formula  space group  system  theory  remark  result  measured
In4P3Sb  P-43m  -  GFN1-xTB (tight binding)  -  atomic volume 28.2 Å³ per atom  -
rhombohedral InGaAsSb  #160  neutral As_In defect, vs. pure elements, 28 atoms/cell  LAK  doubtful: it includes the strain energy of another functional's geometry  defect formation energy 2.11 eV  -
SnSi5C6  P31m  neutral C vacancy (site 2 of 3), 36-atom cell  DFT-PBE  -  calculated maximum bandgap in the neighbourhood of the Fermi energy 1.027 eV; calculated occupied-unoccupied gap 0.000 eV  -
triclinic Cs4Ga3BSe12  #1  -  mBJ  -  electron effective mass m* 1.55 m_e  -
trigonal TiSnSi2O8  #156  -  DFT-PBEsol  -  formation enthalpy -2.47 eV atom⁻¹  -
α-PbO2-type tin dioxide  -  neutral Vac_O defect, 48-atom supercell  PBE0  -  calculated maximum bandgap in the neighbourhood of the Fermi energy 2.704 eV; calculated occupied-unoccupied gap 2.704 eV  SnO2 (Pbcn): band gap 3.74 eV (film, optical transmission)
InGaSeTe  R3m  sheet, 3 layers  PBE+D3(BJ)  doubtful  electron affinity (EA) 4.56 eV  -
SiGe3C4  -  two-dimensional structure  DFT-PBE  doubtful: the cell and its end members may not have kept one structure  mixing enthalpy ΔH_mix with respect to SiC and GeC in the same 2D structure 4.048 meV/atom  -
monoclinic gallium oxide  -  (001) slab, thickness t = 11.3 Å  DFT-PBEsol  -  specific surface energy 1.22 J/m2  -
LiSn2As2  R-3m  (11-20) surface, 6.0 Å film  DFT-PBEsol  -  vacuum work function 4.19 eV  -
orthorhombic tungsten molybdenum nitride (WMo3N2)  #44  (100) slab, thickness t = 4.2 Å  DFT-PBE  -  vacuum work function 3.86 eV  -
monoclinic CdZnSeTe  #8  neutral Vac_Zn defect, biaxially strained by +2.25% in the (11-20) plane (ordered-cell indices), supercell of 32 atoms  DFT-PBE  -  average outward relaxation of the first-neighbor shell around the defect -0.093 angstrom; maximum host-atom displacement Δr_max 0.150 angstrom  -
TaAsP  C2/m  -  DFT-PBE  -  atomic volume 17.3 Å³ per atom  -
trigonal Pb2SnS2Se  #156  -  HSE06@PBE  -  calculated band gap Eg 0.46 eV  -
orthorhombic CrCS  #31  -  DFT-PBEsol  -  electronic density of states near the Fermi level (within about 0.4 eV) 0.633 states/eV per atom  -
trigonal Ge2Si3C3Sn2  #156  Al_Ge defect (4-fold site), dopant: Al, 16.7%  PBE+D3  -  electronic density of states near the Fermi level (within about 0.4 eV) 0.115 states/eV per atom  -